First-principles data

Formula  Symmetry  System  experiment  Theory  Volume per atom [Å³ per atom]
Ba3BeZr6Cl18  R-3c  -  -  r2SCAN+rVV10  25.3
Nb1 Ni1 Si1  Pnma  -  -  DFT (PBE)  13.6
Au2 Ca1  Fd-3m  -  Au2 Ca1 (Imma): volume 21.88 Å³/atom (diffraction)  DFT (PBE)  21.8
Rb2PbBi2  Ibam  no spin  -  DFT (r2SCAN)  47.7
La3Cu3Sb4  I-43d  -  -  DFT (r2SCAN)  24.2
Pt3 Sc1  Pm-3n  -  Pt3 Sc1 (Pm-3m): volume 15.50 Å³/atom (diffraction)  DFT (PBE)  17.0
Al1 Ga1 Na2 Te4  I-42m  -  -  r2SCAN+rVV10  28.5
Li3 O3 Sc1  Cm  -  -  DFT (r2SCAN)  9.3
CrVBO7  P1  no spin  -  r2SCAN+U  14.0
Re3B  Pnma  -  Re3B (Cmcm): volume 12.21 Å³/atom (diffraction)  DFT (PBE)  12.6
antiperovskite Sc3InN  Pm-3m  -  volume 17.60 Å³/atom (diffraction)  DFT (PBE)  17.9
Cl1 Li1 O4  I-4  -  Cl1 Li1 O4 (Pnma): volume 11.91 Å³/atom (173 K, diffraction)  DFT (r2SCAN)  15.2
cubic TiP2O7  Pa-3  -  -  DFT (r2SCAN)  13.5
SnBr2  Pnnm  -  -  r2SCAN+rVV10  34.5
TiTaN2  I41/amd  -  -  DFT (r2SCAN)  10.1
S4 V2 Zr1  C2/m  -  -  r2SCAN+D4  18.5
Au3 Ca2 Ga3 Ge2  P-4m2  -  -  DFT (r2SCAN)  20.3
Cu1 Mn1 Mo1 O5  C2/c  -  -  r2SCAN+U  13.1
Li3 N7 Sr3 W2  R-3m  -  -  DFT (r2SCAN)  17.5
Na1 Np1 O3  Im-3  -  -  DFT (r2SCAN)  14.1
Li7Fe2O9  P1  -  -  r2SCAN+U  8.2
BaTeS3  Pnma  -  -  DFT (r2SCAN)  29.1
K2AgCl3F2  P4/mmm  -  -  DFT (r2SCAN)  21.9
K1 Li1 Na1 P1  P21/m  -  -  LAK  24.0
Au2 Rb1  Fd-3m  -  -  DFT (PBE)  24.8
Hf3 N1 Si3 Ta2  P63/mcm  -  -  DFT (r2SCAN)  15.3
In2 O6 Rb1 Sb1  R-3  -  -  DFT (r2SCAN)  18.0
Ni3 S1 Se2  P63/mmc  -  -  DFT (r2SCAN)  15.5
Mg4 Si1 Te2  P3m1  -  -  r2SCAN+rVV10  28.4
Co3Be2P  P212121  -  -  DFT (r2SCAN)  9.4
CsAlTe2  I-4m2  -  -  DFT (PBE)  37.7
NaAuAs  P63/mmc  -  -  DFT (r2SCAN)  22.9